Computed values

Within vdW-DF2, face-centered cubic iridium is found to have a density of states within about 0.2 eV of the Fermi energy of 1.135 states/eV per atom, a mean magnitude of the group velocity on the Fermi surface of 6.731 10⁵ m/s, a G$_{Hill}$ of 146.2 GPa, a Hill-averaged Young's modulus of 365.6 GPa, an elastic constant C$_{11}$ of 390.8 GPa and an elastic constant C$_{12}$ of 170.3 GPa. Experiment gives it a shear modulus of 220.6 GPa, a Young's modulus of 524 GPa (annealed), a C11 of 580 GPa (fcc, 298 K) and a C12 of 242 GPa (single crystal, 300 K). Within PBEsol, VSi$_{3}$ (space group Pm$\bar{3}$n, #223) (on the lattice of VGe3) is found to have a density of states within about 0.2 eV of the Fermi energy of 0.546 states/eV per atom, a spin polarization P close to the Fermi level of -53.30 % and a largest local spin magnetic moment μ$_{spin}$ of 1.263 Bohr magnetons. TaNb$_{2}$Se$_{6}$ (space group C2/m, #12) (-1.5% biaxial strain in the (001) plane) was studied in PBEsol, where its density of states within about 0.2 eV of the Fermi energy equals 0.410 states/eV per atom. Pb$_{3}$GeSn$_{2}$ (space group P3m1, #156) (at 4 GPa) was studied in WC, where its density of states within about 0.2 eV of the Fermi energy equals 0.163 states/eV per atom. Within SCAN, Ta$_{3}$Ni$_{2}$Al$_{4}$ (space group C222, #21) is found to have a density of states within about 0.2 eV of the Fermi energy of 0.772 states/eV per atom. Within r2SCAN, Ge3C (space group P-4m2) is found to have a density of states within about 0.2 eV of the Fermi energy of 0.059 states/eV per atom, a G$_{Hill}$ of 75.85 GPa, a Hill-averaged Young's modulus of 183.3 GPa, an elastic constant C$_{11}$ of 200.3 GPa, an elastic constant C$_{12}$ of 45.47 GPa and an elastic constant C$_{13}$ of 63.01 GPa. Within PBEsol, CoCuAl$_{5}$ (space group Cm, #8) (+2.4% uniaxial strain along [010], other dimensions held) is found to have a density of states within about 0.2 eV of the Fermi energy of 0.396 states/eV per atom, a strain energy E$_{s}$ of 5.486 meV atom⁻¹ and a uniaxial stress σ (positive in tension) of 4.988 GPa. Within PBEsol, an ultrathin sheet of SbVTe$_{4}$ is found to have a density of states within about 0.2 eV of the Fermi energy of 0.530 states/eV per atom, a spin polarization P close to the Fermi level of 39.86 % and a largest local spin magnetic moment μ$_{spin}$ of 1.201 Bohr magnetons. Au$_{3}$P (gold(I) phosphide) (space group P$\bar{3}$m1, #164) was studied in RPBE, where its density of states within about 0.2 eV of the Fermi energy equals 0.305 states/eV per atom. Within PBEsol, HfAg (space group P4/nmm) is found to have a density of states within about 0.2 eV of the Fermi energy of 0.524 states/eV per atom and a mean magnitude of the group velocity on the Fermi surface of 4.985 10⁵ m/s. SrCaRu$_{2}$O$_{6}$ (space group Amm2, #38) (-2% uniaxial strain along [010]) was studied in PBEsol, where its density of states within about 0.2 eV of the Fermi energy equals 0.709 states/eV per atom, its strain energy E$_{s}$ equals 5.401 meV atom⁻¹ and its uniaxial stress σ (positive in tension) equals -6.842 GPa. BaNi$_{2}$As$_{2}$ (space group C2/m, #12) was studied in RPBE, where its density of states within about 0.2 eV of the Fermi energy equals 0.804 states/eV per atom.